Computed values

When GeCu$_2$O$_4$ (Fddd) is calculated with PBEsol, the lattice constant a is 7.849 Å, the lattice constant b is 7.850 Å and the lattice constant c is 9.950 Å.
We ran PBE on Ga$_3$AlS$_6$ (Cm) and found that its lattice constant a is 15.59 Å, its lattice constant b is 3.672 Å and its lattice constant c is 7.093 Å.
When the point defect Ge$_{\mathrm{Al}}$ in MgZnAl$_4$S$_8$ (I$\bar{4}$m2) (1 out of 8) is calculated with PBEsol, the lattice constant a is 7.143 Å, the lattice constant c is 10.12 Å, the mean distance from the doped site to its 6 nearest neighbours is 2.506 Å and the change in volume per atom is 0.965 %.
When Y$_4$Ti$_3$SnO$_{14}$ (R$\bar{3}$m) is calculated with r2SCAN, the lattice constant a is 7.205 Å, the lattice constant c is 17.62 Å, the density is 5.296 g/cm³, the mean distance to the nearest neighbour is 2.031 Å and the mean distance from Ti to its 6 nearest neighbours is 1.962 Å.
We ran r2SCAN on the point defect Bi$_{\mathrm{Si}}$ (site 4 of 4) in Ti$_3$IrSi$_4$ (Pm) (12.5% Bi substitution) and found that its lattice constant a is 5.021 Å, its lattice constant b is 3.821 Å, its lattice constant c is 6.512 Å, its mean distance from the doped site to its 9 nearest neighbours is 2.923 Å and its change in volume per atom is 8.633 %.
In experiments on LaPd5 (P6/mmm), a = 5.3, c = 4.431 Å (diffraction). We ran PBEsol on LaPd$_5$ (P6/mmm) and found that its lattice constant a is 5.299 Å and its lattice constant c is 4.425 Å.
Experiment gives BiSb (R-3m) a density of 8.392 g/cm³ (284.15 K, specific gravity of Bi-Sb alloy). When BiSb (R3m) is calculated with PBEsol, the lattice constant a is 4.429 Å, the lattice constant c is 11.36 Å, the density is 8.543 g/cm³, the mean distance to the nearest neighbour is 2.999 Å and the shortest distance between two atoms is 2.999 Å.
When Ta$_3$NbC$_4$ (P4/mmm) is calculated with PBE, the lattice constant a is 3.164 Å, the lattice constant c is 8.963 Å, the density is 12.65 g/cm³, the mean distance to the nearest neighbour is 2.232 Å and the shortest distance between two atoms is 2.225 Å.